{"compound": "ErPdPt2", "space_group": "P4/mmm", "method": "DFT (PBE)", "remark": "4f moments left out", "net magnetic moment μ [μB per atom]": 0.00}
{"compound": "Cs3Mo2Br9", "space_group": "R3m", "method": "DFT (r2SCAN)", "net magnetic moment μ [μB per atom]": 0.00}
{"compound": "perovskite CaIrO3", "method": "r2SCAN+rVV10", "net magnetic moment μ [μB per atom]": 0.20, "observed": "CaIrO3 (Cmcm): saturation moment per atom 0.008 μB (polycrystal, 5 K, SQUID magnetometry)"}
{"compound": "WHI2", "space_group": "Imm2", "method": "r2SCAN+U+rVV10", "net magnetic moment μ [μB per atom]": 0.00}
{"compound": "Sr6PtHg3", "space_group": "Immm", "method": "DFT (r2SCAN)", "net magnetic moment μ [μB per atom]": 0.00}
{"compound": "NiAl(OH)6", "space_group": "P1", "method": "r2SCAN+U+rVV10", "net magnetic moment μ [μB per atom]": 0.00}
{"compound": "NaLi2Zn3P3", "space_group": "R3m", "method": "DFT (r2SCAN)", "net magnetic moment μ [μB per atom]": 0.00}
{"compound": "TaOI2", "space_group": "C2/m", "method": "r2SCAN+D4", "net magnetic moment μ [μB per atom]": 0.00}
{"compound": "chalcopyrite CuGaS2", "space_group": "I-42d", "method": "DFT (PBE)", "net magnetic moment μ [μB per atom]": 0.00}
{"compound": "CaMoO3", "space_group": "Pnma", "method": "DFT (r2SCAN)", "net magnetic moment μ [μB per atom]": 0.00}
{"compound": "cubic double perovskite BaBiO3", "method": "r2SCAN+rVV10", "net magnetic moment μ [μB per atom]": 0.00}
{"compound": "LiAlTe2", "space_group": "P3m1", "method": "r2SCAN+D3", "net magnetic moment μ [μB per atom]": 0.00}
{"compound": "Tl3VO4", "space_group": "Imm2", "method": "r2SCAN+rVV10", "net magnetic moment μ [μB per atom]": 0.00}
{"compound": "AgNbO3", "space_group": "R3", "method": "DFT (r2SCAN)", "net magnetic moment μ [μB per atom]": 0.00}
{"compound": "Ti2Be", "space_group": "P4/nmm", "method": "r2SCAN+rVV10", "net magnetic moment μ [μB per atom]": 0.00}
{"compound": "NiRuAs", "space_group": "P4/nmm", "method": "DFT (r2SCAN)", "net magnetic moment μ [μB per atom]": 0.30}
{"compound": "HClO", "space_group": "P2_12_12_1", "method": "r2SCAN+D4", "net magnetic moment μ [μB per atom]": 0.00}
{"compound": "Re2SiC2", "space_group": "I4/mmm", "method": "DFT (r2SCAN)", "net magnetic moment μ [μB per atom]": 0.00}
{"compound": "YFeGa4", "space_group": "Pmma", "method": "DFT (r2SCAN)", "net magnetic moment μ [μB per atom]": 0.00}
{"compound": "RbCu3PdO6", "space_group": "P-3m1", "method": "DFT (r2SCAN)", "remark": "the magnetic order is undecided", "net magnetic moment μ [μB per atom]": 0.18}
{"compound": "Co3(BO3)2", "space_group": "C2", "method": "r2SCAN+U", "net magnetic moment μ [μB per atom]": 0.00}
{"compound": "NaLaTi2O6", "space_group": "Imma", "method": "DFT (PBE)", "net magnetic moment μ [μB per atom]": 0.00}
{"compound": "BaPtSb", "space_group": "P-6m2", "method": "DFT (r2SCAN)", "net magnetic moment μ [μB per atom]": 0.00}
{"compound": "KSb4F13", "space_group": "I-4", "method": "DFT (r2SCAN)", "net magnetic moment μ [μB per atom]": 0.00}
{"compound": "Ti6AgZn2", "space_group": "I4/mmm", "method": "DFT (r2SCAN)", "net magnetic moment μ [μB per atom]": 0.00}
{"compound": "Fe2Ga9", "space_group": "I4/mmm", "method": "DFT (r2SCAN)", "net magnetic moment μ [μB per atom]": 0.00}
{"compound": "Pb2OF2", "space_group": "P-3m1", "method": "DFT (r2SCAN)", "net magnetic moment μ [μB per atom]": 0.00}
{"compound": "Fe5Br2Cl10", "space_group": "P2/m", "method": "r2SCAN+U+rVV10", "remark": "the magnetic order is undecided", "net magnetic moment μ [μB per atom]": 1.29}
{"compound": "Li2BeB", "space_group": "F-43m", "method": "DFT (PBE)", "net magnetic moment μ [μB per atom]": 0.00}
{"compound": "BiO2", "space_group": "P2/c", "method": "r2SCAN+D4", "net magnetic moment μ [μB per atom]": 0.00}
{"compound": "K3Mn2P2F", "space_group": "P4/nmm", "method": "DFT (r2SCAN)", "net magnetic moment μ [μB per atom]": 0.00}
{"compound": "CsMo2Cl7", "space_group": "P2_1/m", "method": "DFT (r2SCAN)", "net magnetic moment μ [μB per atom]": 0.60}